Calculated properties

With r²SCAN+rVV10, we obtain for tetragonal B$_{2}$O$_{3}$ (space group P4$_{1}$2$_{1}$2, No. 92) a formation energy from the elements of -2.49 eV atom⁻¹. In experiments on B2O3 (phase not stated), the formation enthalpy is -1273.5 kJ/mol (298.15 K). With r²SCAN+rVV10, we obtain for Tl4SiS4 (space group I-4) a mass per unit volume of 6.44 g/cm³ and a cohesion energy of 3.49 eV atom⁻¹. Experimentally, Tl4SiS4 (monoclinic) has a density of 6.59 g/cm³ (calculated from lattice parameters, X-ray). Calculations on monoclinic SrTeI (space group P2$_{1}$/c, No. 14) with r²SCAN+rVV10 yield a m$_{h}$* along the heaviest direction of 4.24 m_e, a VB1–VB2 splitting at the VBM of 0.00 eV, a minimum energy separation to the next conduction band for states near the CBM of 0.00 eV, a minimum energy spacing between the highest and second-highest valence bands near the band edge of 0.00 eV and a mean effective mass m* of the heavier charge carrier of 0.51 m_e. With r²SCAN+rVV10, we obtain for tetragonal In$_{4}$Sn (space group I4/m, No. 87) a calculated VBM–CBM gap of 0.00 eV. With r²SCAN+rVV10, we obtain for CaTiF6 (space group R-3) a cell volume per atom of 14.2 Å³/atom. When CaTiF6 (R-3m) is measured, the volume is 16.99 Å³/atom (diffraction). Calculations on orthorhombic Th$_{2}$PoO$_{6}$ (space group Imm2, No. 44) with r2SCAN yield a cell volume per atom of 14.4 Å³/atom. Calculations on trigonal CsLiMoO$_{4}$ (space group P3, No. 143) with r²SCAN+U yield a formation energy from the elements of -2.19 eV atom⁻¹. With crystal optics for second-harmonic generation (r²SCAN's bands, shifted to HSE06's gap), we obtain for rhombohedral CdZnTi2O6 (space group #146) (wavelength: 1550) a SHG walk-off angle (best PM direction, 1550 nm fundamental) of 3.4 °, a Δn at 1550 nm of 0.138 and a min. phase-matched λ$_{2ω}$ of 383 nm. Calculations on trigonal Pd$_{3}$Bi$_{5}$Sb (space group P31m, No. 157) with r²SCAN with spin-orbit coupling yield a r2SCAN average energy separation of spin-split bands at the Fermi level of 133 meV. Calculations on Tl4Al3Ge3O12Cl (space group P21) with r2SCAN yield a calculated VBM–CBM gap of 3.30 eV. Calculations on rhombohedral CaMg$_{4}$Sb$_{2}$Te$_{2}$ (space group R$\bar{3}$m, No. 166) with rev-vdW-DF2 yield a formation energy from the elements of -0.77 eV atom⁻¹. With HSE06, we obtain for orthorhombic Pb$_{2}$Ta$_{2}$O$_{7}$ (space group Ima2, No. 46) a net spin moment of 0.00 μ_B/atom. Calculations on ZrCd (space group P4/nmm) with r2SCAN yield a net spin moment of 0.00 μ_B/atom. Calculations on hexagonal Mg$_{3}$Co(CN)$_{3}$ (space group P6$_{3}$/m, No. 176) with HSE06 yield a calculated lowest direct bandgap of 1.25 eV. With r²SCAN+rVV10, we obtain for trigonal InSb$_{5}$ (space group P$\bar{3}$m1, No. 164) a net spin moment of 0.00 μ_B/atom. With r2SCAN, we obtain for triclinic LiZnBO$_{3}$ (space group P$\bar{1}$, No. 2) a clamped-ion dielectric permittivity ε(∞) of 2.98.